Simulation summary

crystal & symmetry & case & experiment & method & remark & DFT-LDA bandgap E$_g$ [eV] \\
\hline
CeNi$_9$Si$_4$ (cerium nickel silicide) & No. 140 & compare: elements & band gap 0 eV (a metal, no gap) & DFT (LDA) & - & 0.00 \\
SmZn5 & P6/mmm & compare: unasked & - & DFT (LDA) & 4f levels left out & 0.00 \\
ScP$_2$ (scandium phosphide) & No. 14 & compare: mixture & - & DFT (LDA) & - & 0.00 \\
Ru$_7$B$_3$ (ruthenium boride) & No. 186 & compare: mixture & band gap 0 eV (a metal, no gap) & DFT (LDA) & - & 0.00 \\
CaH$_6$O$_6$Si & No. 146 & compare: mixture & - & DFT (LDA) & - & 4.94 \\
CoOSeSr & No. 186 & compare: mixture & - & DFT (LDA) & - & 0.00 \\
Pa-Ru-Sn compound Pa$_2$Ru$_2$Sn & No. 127 & compare: mixture & - & DFT (LDA) & - & 0.00 \\
KFe$_4$Se$_4$ (potassium iron selenide) & No. 38 & compare: mixture & - & DFT (LDA) & - & 0.00 \\
Rb2SnI6 & Fm-3m & compare: elements & - & DFT (LDA) & - & 0.00 \\
ordered HgSe$_{0.25}$S$_{0.75}$ & No. 6 & compare: mixture & - & DFT (LDA) & - & 0.57 \\
Np-Rh-Sn compound NpRh$_2$Sn & No. 225 & compare: elements & band gap 0 eV (a metal, no gap) & DFT (LDA) & - & 0.00 \\
CsCl-type MgPd & Pm-3m & compare: elements & - & DFT (LDA) & - & 0.00 \\